Q: What does r²SCAN give for Rb₂TaMnF₆ (space group Fm-3m) (remark: doubtful: a reported test of magnetic order or of stability may not show what is said of it)?
A: The net magnetic moment is 0.20 μB/atom.

In experiments on MnFe2Si (Fm-3m), the saturation moment per atom is 0.625 μB (isothermal magnetization at 100 K).
Task: estimate the PBEsol+SOC result for MnFe2Si (space group Fm-3m).
Answer: net magnetic moment 0.75 μB/atom

Task: estimate the r²SCAN result for FeGa (space group Pm-3m).
Answer: net magnetic moment 1.13 μB/atom

Task: estimate the r²SCAN result for FrOsF₆ (space group R-3m) (+2% biaxial (10-10) strain at constant perpendicular cell length).
Answer: net magnetic moment 0.38 μB/atom

Q: What does GGA-PBEsol give for BeMn₃Se₄ (space group R3m) (remark: not the ground state)?
A: The net magnetic moment is 1.81 μB/atom.

Q: What does PBEsol+SOC give for Ba₂LaRuO₆ (space group R-3) (uniaxial [11-20] strain of +2%) (remark: not the ground state)?
A: The net magnetic moment is 0.30 μB/atom.

Task: estimate the r2SCAN+rVV10 result for Mn₂W (space group I4/mmm).
Answer: net magnetic moment 1.58 μB/atom

Task: estimate the GGA-PBEsol result for NaFePb2O6 (space group R3).
Answer: net magnetic moment 0.15 μB/atom